DFT results

SnSSe (C2/m), sheet, 2 layers by TPSS -> calculated minimum direct band gap 1.112 eV
HfZrO4 (HZO) (P2_1/m) by PBE0@PBE -> calculated minimum direct band gap 7.069 eV
SrH2 (strontium hydride) (Fm-3m), (111) surface, 13.5 Å slab by HSE06@PBE -> calculated minimum direct band gap 3.842 eV
SnSe2 (tin diselenide) (I-42d) by DFT-PBEsol -> calculated minimum direct band gap 0.970 eV [experiment: SnSe2 (CdI2 type, P-3m1): smallest direct gap = 1.97 eV (single crystal, 77 K, allowed direct transitions, optical absorption edge)]
InTe (indium monotelluride) (P-6m2) by DFT-PBEsol (remark: doubtful: the gap is so narrow that the bands may be crossed or inverted) -> calculated minimum direct band gap 0.112 eV [experiment: InTe (tetragonal TlSe-type, I4/mcm): band gap = 0.4 eV (77 K, scanning tunnelling spectroscopy)]
Pb3SnO4 (Pmm2) by DFT (LDA) -> calculated minimum direct band gap 1.911 eV
Y2ScInN4 (R-3m), (11-20) surface, 8.3 Å film by DFT-PBEsol -> calculated minimum direct band gap 0.647 eV
Cs2GeCl6 (cesium hexachlorogermanate), (111) film, thickness ≈ 11 Å, Cu substituted for the outermost Cs by DFT-HSE06 -> calculated minimum direct band gap 1.232 eV
MgZnO2 (R-3m) by PBE+D3(BJ) -> calculated minimum direct band gap 2.710 eV [experiment: MgZnO2 (alloy, P63mc): band gap = 4.5 eV (film)]
rock-salt silver chloride (Fm-3m), (001) surface, 13.6 Å slab by TPSS -> calculated minimum direct band gap 2.423 eV [experiment: bulk AgCl (Fm-3m): smallest direct gap = 5.15 eV]
diamond-cubic Ge (Fd-3m), (001) surface, 5.7 Å film, hydrogen-capped by DFT-PBE -> calculated minimum direct band gap 1.835 eV
GaSb, (110) film, about 11 Å thick, with As for the outermost Sb by DFT-PBE -> calculated minimum direct band gap 0.446 eV
Sb2S3 (antimony trisulfide) (Pnma), sheet, thickness 1 layer by HSE06@PBE -> calculated minimum direct band gap 1.910 eV [experiment: bulk Sb2S3 (Pnma): smallest direct gap = 1.72 eV (single crystal, optical absorption)]
ScGaN2 (P3m1), (11-20) surface, 10.1 Å slab by LAK -> calculated minimum direct band gap 2.266 eV
Ge2SeTe (Cm), (010) surface, 4.0 Å slab by DFT-HSE06 -> calculated minimum direct band gap 1.715 eV
cubic boron nitride, (110) surface, 6.4 Å slab by DFT-r2SCAN -> calculated minimum direct band gap 3.195 eV [experiment: BN (hexagonal layered, P63/mmc): smallest direct gap = 6.36 eV (film, 300 K, photocurrent excitation spectroscopy)]